First-principles data

DFT (r2SCAN) predicts that CuAl2-type Fe2B (at p = 16 GPa) (remark: without LO-TO splitting) has a highest optical phonon frequency at Γ of 630 cm⁻¹. DFT (PBEsol) predicts that ordered Mg0.5Zn0.5Se in P-4m2, no. 115 (at p = 2 GPa) (remark: without LO-TO splitting) has a highest optical phonon frequency at Γ of 318 cm⁻¹. r2SCAN+D3(BJ) gives CuGaSe2 in Pm (at 0.5 GPa) (remark: without LO-TO splitting) a highest optical phonon frequency at Γ of 269 cm⁻¹. Experimentally, CuGaSe2 (chalcopyrite, I-42d) at ambient pressure has a highest zone-centre phonon of 273 cm⁻¹ (single crystal, E mode, Raman). PET-OMAD-S+D3(BJ) (machine-learned potential) predicts that InSe in R-3m, no. 166 (remark: without LO-TO splitting) has a highest optical phonon frequency at Γ of 227 cm⁻¹. When InSe (gamma (layered), R3m) is measured, the highest zone-centre phonon is 227 cm⁻¹ (Raman). DFT (PBEsol) predicts that BaNiZnBr6 in P312 (remark: without LO-TO splitting) has a highest optical phonon frequency at Γ of 190 cm⁻¹. MACE-MPA-0 (machine-learned potential) predicts that TaMo2Si2C5 in P3m1, no. 156 (remark: without LO-TO splitting) has a highest optical phonon frequency at Γ of 738 cm⁻¹. PET-OMAD-S (machine-learned potential) predicts that Rh3Ag2Sb in P-3m1, no. 164 ((0001) plane strained biaxially by -2.4%) (remark: without LO-TO splitting) has a highest optical phonon frequency at Γ of 242 cm⁻¹. DFT (r2SCAN) gives Ag4Au4Ge in I4/mmm, no. 139 (remark: without LO-TO splitting) a highest optical phonon frequency at Γ of 142 cm⁻¹.